First-principles data

Crystal  Space group  System  Theory  Remark  Result  experiment
intermetallic Ta3VW2  P4/mmm  -  PBEsol  -  bulk modulus B0 238 GPa  -
magnesium cadmium zinc oxide (Mg3CdZn4O8)  P3m1  neutral vacancy on the zinc sublattice (site 1 of 4), supercell of 48 atoms  LDA  doubtful: the moment doesn't fit the electron count, so bands are partly filled on this k-mesh  M_tot per cell 1.205 μ_B; highest spin magnetic moment among all atomic sites 0.236 μ_B  -
intermetallic CoPt2  I4/mmm  (110) facet, 7.6 Å thick  GAM  -  density of electronic states g(E) within roughly 0.2 eV on either side of the Fermi level 1.268 states/eV per atom; electron spin polarization in an energy window around EF -65.45 %; highest spin magnetic moment among all atomic sites 2.215 μ_B  -
intermetallic Mn5Al  Cmmm  (100) facet, 3.9 Å thick  HSE06  -  density of electronic states g(E) within roughly 0.2 eV on either side of the Fermi level 0.402 states/eV per atom; electron spin polarization in an energy window around EF -28.50 %; highest spin magnetic moment among all atomic sites 3.830 μ_B  -
intermetallic LiScAuAl  F-43m  (110) facet, 4.5 Å thick  r²SCAN  -  average nearest-neighbor distance 2.614 Å; extent of the slab's atomic coordinates along the surface normal 3.255 Å; smallest interatomic separation 2.503 Å  -
intermetallic La4Pd2Ag5  P2/m  (100) facet, 14.8 Å thick  r²SCAN  -  surface energy 0.9 J m-2  -
Ga8Ge  C2/m  Sn substituting for Ga (next to 8 Ga and 1 Ge), 1 in 24  r²SCAN  doubtful: it relaxed to a cell whose proportions differ from the given one's by over 8%  substitution energy 0.4 eV  -
Te2SeO7  -  V substituting for Te in a sheet, 1 in 8  HISS  doubtful  ionization potential (IP) 9.7 eV  -
zirconium iridium silicide (ZrIrSi)  Pnma  (100) facet, 13.0 Å thick  r2SCAN+SOC  -  density of electronic states g(E) within roughly 0.2 eV on either side of the Fermi level 0.608 states/eV per atom  -
Pt3TeSe4S  Cm  -  HSE06+D3(BJ)  -  density of electronic states g(E) within roughly 0.4 eV on either side of the Fermi level 0.138 states/eV per atom  -
Na2GeSe3  P21/c  -  PBE0  -  calculated max. energy gap near EF 3.362 eV; calculated energy separation between the highest filled and lowest empty states 3.362 eV  band gap 2.6 eV (absorption edge in optical transmission)
HfSeH2  R-3m  neutral Hf vacancy, 32-atom cell  TASK  doubtful: the moment doesn't fit the electron count, so bands are partly filled on this k-mesh  calculated max. energy gap near EF 0.687 eV; calculated energy separation between the highest filled and lowest empty states 0.000 eV  -